crystal, space group, system, functional, remark, calculated band-gap energy [eV], observed
ordered Cd₀.₅Zn₀.₅Se, No. 156, -, DFT-HSE06, -, 1.48, "Cd0.5Zn0.5Se (alloy, F-43m): band gap 2.1 eV (experimental value quoted from Adachi's 2009 compilation)"
AsNO, No. 24, -, DFT-PBEsol, -, 2.18, -
Ag3In5, Cm, -, DFT-HSE06, -, 0.00, -
I₂Br, No. 5, +0.5% uniaxial strain along [100], DD-r2SCANH, "doubtful: differences from other cells or methods may come from unequal k-meshes, smearings or other settings", 2.17, -
CaNS₃, No. 148, -, DFT (LDA), -, 0.00, -
trizinc diantimonide (Zn₃Sb₂), No. 12, "+2.4% biaxial strain in the (010) plane, other dimensions held", r2SCAN-L, -, 0.00, -
ZrSn₂S₄Se₂, No. 12, "+3% biaxial strain in the (001) plane, other dimensions held", r2SCAN+D3(BJ), -, 0.49, -
lithium rhodate(IV) (Li₂RhO₃), No. 71, on the lattice of Li2TaO3, DFT-r2SCAN, -, 0.00, -
Mg2Hg2S3Se, C2/m, -, DFT-HSE06, -, 0.00, -
Ga₅AlAs₂Sb₄, No. 5, -, PBEsol0, -, 1.43, -
LaScAl₂O₆, No. 44, +1.6% biaxial strain in the (001) plane, rSCAN, -, 4.31, -
zirconium(IV) telluride (ZrTe₂), No. 186, "+3.6% uniaxial strain along [11-20], other dimensions held", rev-vdW-DF2, -, 0.00, -
SnCd₂S₂Se, No. 107, +0.75% biaxial strain in the (110) plane, DFT-HSE06, -, 0.00, -
LaAu₄Cd₃, No. 123, -, DFT-PBEsol, -, 0.00, -
Mg2Cd2ZnTe5, R3m, -, SCAN, -, 0.00, -
H2TeAsF5, P21, -, evGW@r2SCAN, "doubtful: the cells may differ in a second way, such as a distortion that only some of them made, so their differences needn't come from the stated change", 7.23, -
Ti2Pt2S3Se5, Pm, -, DFT-HSE06, -, 0.43, -
Na₂ThSb₂, No. 164, -, DFT-r2SCAN, -, 1.20, -
HfVCr₂N₂, No. 38, on the lattice of HfVMo2N2, DFT-PBEsol, -, 0.00, -
Au₉CuAg₂, No. 65, at 8 GPa, DFT-HSE06, -, 0.00, -
Sc₂Rh₄ZnAl, No. 166, on the lattice of Sc2Rh4ZnSn, HSEsol, -, 0.00, -
Si₂C₃, No. 12, +1% uniaxial strain along [100], DFT-HSE06, -, 1.96, -
Ga₇As₆Sb, No. 160, -, DFT-HSE06, -, 0.46, -
Cu₂CdSnTe₄, No. 121, -2.4% biaxial strain in the (110) plane, BEEF-vdW, -, 0.00, -
YPd4Cu2Al, R-3m, -, DFT-r2SCAN, -, 0.00, -
trifluorophosphine (PF₃), No. 40, +1.5% biaxial strain in the (100) plane, GW (G₀W₀@r2SCAN), -, 10.36, -
ScHfNO2, I212121, -1% biaxial strain in the (001) plane, DFT-HSE06, -, 3.58, -
ScFeGe, I4/mmm, spins ferromagnetic, DFT-PBEsol, -, 0.00, -
Ni₇Pd₂, No. 189, -, PBEsol+SOC, -, 0.00, -
α-cristobalite GeO2, P41212, -0.8% uniaxial strain along [110], evGW0@r2SCAN, -, 6.72, "unstrained GeO2 (rutile, P42/mnm): optical gap 5.35 eV (direct-allowed transition)"
Y₂Pt₄In₃, No. 164, -, HSE12, -, 0.00, -
Al₄GaP₃As₂, No. 8, -, GW (G₀W₀@r2SCAN), -, 1.97, -